Calculated properties

| Crystal | Space group | Case | Functional | Remark | Result | experimental value |
|---|---|---|---|---|---|---|
| tetragonal Zn3SeTe2 | I-4m2 | - | DFT-LDA | - | θ_D from elastic constants 230.2 K | - |
| Mg2Zn3Se5 | R3m | - | AM05 | - | θ_D from elastic constants 248.5 K | - |
| L12 MnPt3 | Pm-3m | - | r2SCAN+rVV10 | - | θ_D from elastic constants 322.4 K | - |
| Ga2AlNP2 | Imm2 | - | PET-OMat-S (machine-learned potential) | - | θ_D from elastic constants 503.7 K | - |
| monoclinic ordered InP0.5As0.5 | Cm | - | GFN1-xTB (tight binding) | - | θ_D from elastic constants 214.1 K | - |
| rhombohedral ScAlO3 (scandium orthoaluminate) | R3c | - | r2SCAN+D3(BJ)-ATM | - | θ_D from elastic constants 808.3 K | - |
| wurtzite HgSe | P63mc | - | PBE+D3(BJ) | - | θ_D from elastic constants 134.1 K | HgSe (F-43m): Debye temperature = 151 K |
| face-centered cubic aluminium | - | - | MEAM (force field) | - | θ_D from elastic constants 431.8 K | Debye temperature = 390 K (fcc, calorimetric, approximate) |
| orthorhombic RuGa2 | Fddd | at the lattice parameters of RuAl2 | r²SCAN | - | θ_D from elastic constants 460.6 K | unstrained RuGa2 (orthorhombic TiSi2 type, Fddd): Debye temperature = 450 K (ceramic, from elastic constants, ultrasonic pulse echo) |
| CsPbCl2Br perovskite | P4/mmm | - | GGA-PBEsol | - | θ_D from elastic constants 147.6 K | - |
| trigonal CdHgZnTe3 | P3m1 | - | r²SCAN | - | θ_D from elastic constants 166.0 K | - |
| tetragonal GeAlAsSe | P4/mmm | - | GGA-PBE | - | θ_D from elastic constants 367.7 K | - |
| trigonal InGaAlAs3 | P3m1 | - | GGA-PBEsol | - | θ_D from elastic constants 304.0 K | - |
| trigonal CuHfN2 | P3m1 | - | GGA-PBE | - | θ_D from elastic constants 384.8 K | - |
| cubic AgRu3 | Pm-3m | - | PBE+D3(BJ) | - | θ_D from elastic constants 432.9 K | - |
| 2H-elemental silicon | - | - | GGA-PBEsol | doubtful | θ_D from elastic constants 619.3 K | Si (diamond, Fd-3m): Debye temperature = 650 K |
| orthorhombic GaAlAsBi | I212121 | - | r²SCAN | - | θ_D from elastic constants 267.4 K | - |
| trigonal Zn3SSeTe | P3m1 | - | GGA-PBE | - | θ_D from elastic constants 263.9 K | - |
| antiperovskite Mn3PdN | - | - | GGA-PBEsol | not the ground state; doubtful | θ_D from elastic constants 362.8 K | - |
| monoclinic ordered AlP0.875As0.125 | Cm | - | GFN1-xTB (tight binding) | - | θ_D from elastic constants 461.0 K | - |
| orthorhombic SnCdSeTe | Pmm2 | - | GGA-PBEsol | - | θ_D from elastic constants 192.1 K | - |
| rock salt zirconium(III) nitride | Fm-3m | - | GGA-PBEsol | - | θ_D from elastic constants 678.1 K; elastic stiffness coefficient c11 481.1 GPa; elastic stiffness coefficient c12 218.5 GPa; elastic stiffness coefficient c13 110.5 GPa; elastic stiffness coefficient c33 585.5 GPa; elastic stiffness coefficient c44 119.2 GPa | Debye temperature = 515 K (calorimetric), C11 = 471 GPa (rock salt), C12 = 88 GPa (295 K, neutron scattering), C44 = 138 GPa (rock salt) |
| hexagonal PtAu | P-6m2 | - | EAM (force field) | doubtful: it relaxed to a cell whose proportions differ from the given one's by over 8% | θ_D from elastic constants 189.9 K | - |
| Si3Ge | P-4m2 | - | r²SCAN | - | θ_D from elastic constants 547.0 K | - |
| orthorhombic PbGe9 | Imm2 | - | GFN1-xTB (tight binding) | - | θ_D from elastic constants 258.3 K | - |
| GaAlNP | Pmm2 | - | r²SCAN | - | θ_D from elastic constants 586.5 K | - |
| NiCuAl2 | P4/mmm | - | GGA-PBE | - | θ_D from elastic constants 468.1 K | - |
| B2 iron rhodium | - | - | GGA-PBEsol | - | θ_D from elastic constants 414.6 K | - |
| WZ gallium monoarsenide | - | - | DFT-LDA | - | θ_D from elastic constants 339.5 K | GaAs (zincblende, F-43m): Debye temperature = 344 K (300 K) |
| VRuSi | F-43m | - | GGA-PBEsol | - | θ_D from elastic constants 330.1 K | - |
| tetragonal Ga2AlSb3 | I-4m2 | - | GGA-PBE | - | θ_D from elastic constants 259.4 K | - |
| tetragonal MoNi | P4/mmm | - | GGA-PBEsol | - | θ_D from elastic constants 453.6 K | - |